Calculated properties

At the DFT (LDA) level, Ga3NPAs in Cm shows a density of states within about 0.4 eV of the Fermi energy of 0.033 states/eV per atom.
At the DFT-HSE06 level, LaVO$_4$ (lanthanum vanadate) in I4$_1$/a (relaxed from C2/c) shows a computed VBM–CBM gap of 4.62 eV. When LaVO4 (P21/c) is measured, the optical gap is 3.4 eV (roughly, from a Tauc plot that assumes an indirect gap, at room temperature, by diffuse reflectance, on a polycrystal).
At the DFT-HSE06 level, ThSeF$_2$ in Pmmn (in the ThSF$_2$ lattice) shows a computed minimum direct energy gap of 3.490 eV.
According to evGW0@r2SCAN, 2H-tungsten ditelluride has a computed VBM–CBM gap of 1.15 eV. In the lab, WTe2 (1T' monolayer, Pmn21) shows a band gap of 0.06 eV (monolayer, film, doped, ARPES).
At the DFT-r2SCAN level, chalcopyrite ZnSnN2 in I-42d (-0.5% biaxial strain in the (001) plane) (remark: without LO-TO splitting) shows a top zone-centre optical mode of 665 cm⁻¹.
At the PBEsol on HSE06 bands + spin-orbit coupling level, PtTeO$_4$ in I$\bar{4}$ shows a spherically averaged electron mobility μ$_n$ (300 K) of 62.27 cm²/Vs, a basal-plane electron mobility at 300 K of 74.36 cm²/Vs and an electron mobility along the c axis at 300 K of 38.11 cm²/Vs.
At the PET-MAD-S 1.6+D3(BJ) (machine-learned potential) level, ordered AlP$_{0.25}$As$_{0.75}$ in P$\bar{4}$m2 ((001) plane strained biaxially by +3%) shows an E$_{strain}$ of 12.90 meV atom⁻¹ and an avg. in-plane stress (+ = tension) of 3.077 GPa.
According to rVV10, 2H-TaS2 in P63/mmc (+3% uniaxial strain along [11-20]) (remark: without LO-TO splitting) has a top zone-centre optical mode of 382 cm⁻¹. When unstrained TaS2 (2H, P63/mmc) is measured, the highest zone-centre phonon is 400 cm⁻¹ (Raman spectroscopy).
At the TASK level, YRhH6 in R-3m shows a computed minimum direct energy gap of 2.895 eV.
At the DFT-r2SCAN level, wolframite-type magnesium molybdate (at a pressure of 2 GPa) shows a unit-cell parameter a of 4.668 Å, a b lattice parameter of 5.669 Å, a c of 4.867 Å, a ρ of 4.750 g cm⁻³, a mean NN distance of 1.851 Å and a min. Mo–1NN distance of 1.775 Å.
At the DFT-r2SCAN level, CuAgZnGeS$_4$ in I$\bar{4}$ shows a harmonic average of the effective mass of holes over crystal directions of 0.380 m0.
According to PET-MAD-S 1.6 (machine-learned potential), In$_7$As$_2$P$_5$ in R3m has a softest optical mode frequency at q = 0 (negative if unstable) of 27.37 cm⁻¹.
At the PET-OMat-S (machine-learned potential) level, Cs$_2$VI$_3$F in Immm (remark: without LO-TO splitting) shows a top zone-centre optical mode of 266 cm⁻¹.
According to PET-OMat-S (machine-learned potential), Cu3InAl2 in P4/mmm (remark: doubtful: the cell is unstable against strain in DFT) has a C$_{11}$ of 90.26 GPa, a C$_{12}$ of 86.93 GPa, a C$_{13}$ of 78.80 GPa, a C$_{33}$ of 93.89 GPa and a C$_{44}$ of -33.86 GPa.
At the TM level, Co$_3$Al$_2$Ga in P$\bar{3}$m1 shows a density of states within about 0.4 eV of the Fermi energy of 0.520 states/eV per atom.
According to LAK, Y$_2$InO in R$\bar{3}$m has a density of states within about 0.2 eV of the Fermi energy of 0.386 states/eV per atom and a Fermi-surface average of v$_F$ of 4.907 10⁵ m/s.
According to r2SCAN+D3(BJ), Hf2SnS6 in P-3m1 (at 0.5 GPa) (remark: without LO-TO splitting) has a top zone-centre optical mode of 366 cm⁻¹.
At the DFT-HSE06 level, MnNi$_3$ in R$\bar{3}$m shows a density of states within about 0.4 eV of the Fermi energy of 0.364 states/eV per atom, a degree of spin polarisation around E$_F$ of -42.80 % and a largest local spin magnetic moment μ$_{spin}$ of 3.947 μ_B. Measurements on MnNi3 (phase not stated) find an ordered moment of 3.2 μB (for Mn, ordered alloy, approximate, neutron diffraction and magnetization).
According to MACE-MPA-0 (machine-learned potential), Al$_3$BN$_2$P$_2$ in P3m1 has a softest optical mode frequency at q = 0 (negative if unstable) of 96.83 cm⁻¹.
According to r2SCAN+D3(BJ), ordered HfS$_{0.5}$SeTe$_{0.5}$ in Pm has a volume per atom of 26.4 A^3/atom.
At the DFT-PBEsol level, VSiSb in P4/nmm shows a volume per atom of 16.0 A^3/atom.
According to r2SCAN+D3(BJ), Ti2HgCl4 in C2/m (at 2 GPa) has a unit-cell parameter a of 17.05 Å, a b lattice parameter of 3.175 Å, a c of 5.756 Å, a ρ of 4.673 g cm⁻³, a mean NN distance of 2.544 Å and a min. Ti–1NN distance of 2.428 Å.
At the DFT-HSE06 level, ordered Cs$_{0.25}$Rb$_{0.25}$K$_{0.5}$Br in P2/m shows an effective mass of electrons of 0.39 m0.
At the DFT-PBEsol level, AlB$_3$As$_4$ in R3m (in the AlB$_3$P$_4$ lattice) (remark: without LO-TO splitting) shows a top zone-centre optical mode of 782 cm⁻¹.
According to DFT-HSE06, Al6P3AsSb2 in P3m1 has a computed minimum direct energy gap of 0.790 eV.
At the optB88-vdW level, ordered In$_{0.5}$Ga$_{0.5}$S$_{0.75}$Se$_{0.25}$ in Cm ((100) plane strained biaxially by +1%) shows a computed VBM–CBM gap of 0.72 eV.
At the DFT-HSE06 level, Li$_3$As (lithium arsenide) in Pm$\bar{3}$n shows a computed VBM–CBM gap of 1.53 eV.
According to PET-OMat-S (machine-learned potential), Hg4CdSe2Te3 in Imm2 has a softest optical mode frequency at q = 0 (negative if unstable) of 21.43 cm⁻¹.
At the PBEsol0 level, Sr3Hf2PbO9 in P-3m1 shows a computed minimum direct energy gap of 6.073 eV.
At the rSCAN level, MoPtTe4 in P-3m1 (remark: doubtful: it includes the strain energy of another functional's geometry) shows a formation energy of -0.25 eV per atom.
At the r2SCAN+D3(BJ)-ATM+SOC level, Li$_3$Ti$_3$Ir$_3$SnSi$_2$ in Imm2 ((100) plane strained biaxially by +2.25%) shows a volume per atom of 14.2 A^3/atom.
At the SevenNet-l3i5 (machine-learned potential) level, SrLa$_2$TiO$_6$ in R$\bar{3}$ shows a softest optical mode frequency at q = 0 (negative if unstable) of 85.93 cm⁻¹.